First-principles data

compound & symmetry & system & functional & remark & result & lab value \\
\hline
GaNiV & I4mm, No. 107 & - & DFT-LDA & doubtful: it includes the strain energy of another functional's geometry & formation energy -0.30 eV/atom & - \\
Ag$_{2}$InY$_{3}$(110) & P4/mmm, No. 123 & 10.2 Å thick film & r²SCAN+SOC & - & density of states within about 0.2 eV of the Fermi level 0.796 states/eV per atom & - \\
BaMg6Ag2 & P4/mmm & In substituting for Mg (site 2 of 3), 8.33% In & HSE06 hybrid DFT & - & density of states within about 0.4 eV of the Fermi level 0.417 states/eV per atom & - \\
cadmium diarsenide(010) & Pna2$_{1}$, No. 33 & 8.5 Å thick film & mBEEF & - & work function 5.03 eV & - \\
In$_{3}$NiRh$_{2}$(10$\bar{1}$0) & P$\bar{3}$m1, No. 164 & 3.9 Å thick film & WC & - & work function 3.97 eV & - \\
K$_{2}$N$_{6}$NiO$_{12}$Pb & Fm$\bar{3}$, No. 202 & neutral vacancy on the O sublattice (V$_{\mathrm{O}}$), 44-atom simulation cell, with respect to the elemental phases & HSE06 hybrid DFT & doubtful: it includes the strain energy of another functional's geometry & formation energy 2.54 eV & - \\
AlIrMgTi(110) & F$\bar{4}$3m, No. 216 & 4.4 Å thick film & DFT (PBEsol) & - & work function 4.13 eV & - \\
VPd2Au2 & I4/mmm & neutral V-on-Au antisite, 25-atom cell, from the pure elements & MACE-MPA-0 (machine-learned potential) & - & formation energy 0.30 eV & - \\
tantalum triselenide & P2$_{1}$/m, No. 11 & - & r²SCAN+rVV10 & - & lattice constant a 9.903 Å; lattice constant b 3.507 Å; lattice constant c 10.51 Å & a = 9.822, b = 3.495 Å (monoclinic layered TaSe3, single crystal, 298 K, single-crystal XRD, on the paper's own axes) \\
AuI$_{4}$NaO$_{12}$ & P1, No. 1 & Zr-for-I substitution (Zr$_{\mathrm{I}}$) (site 2 of 4), substituted fraction x = 1/8 & HSE06 hybrid DFT & - & lattice constant a 5.672 Å; lattice constant b 6.918 Å; lattice constant c 8.034 Å; mean distance from the doped site to its 3 nearest neighbours 2.005 Å; change in volume per atom -5.858 % & - \\
Ag$_{2}$Au$_{2}$Ba$_{3}$In$_{2}$ & Cm, No. 8 & - & DFT (PBEsol) & - & density of states within about 0.4 eV of the Fermi level 0.650 states/eV per atom; energy of mixing from Ba3Au4In2 and Ba3Ag4In2 in the C2/m structure -3.900 meV/atom & - \\
Ag$_{7}$Au$_{2}$Sn$_{3}$ & Amm2, No. 38 & Hg-for-Au substitution (Hg$_{\mathrm{Au}}$), substituted fraction x = 1/6 & HSE06 hybrid DFT & doubtful & density of states within about 0.4 eV of the Fermi level 0.283 states/eV per atom & - \\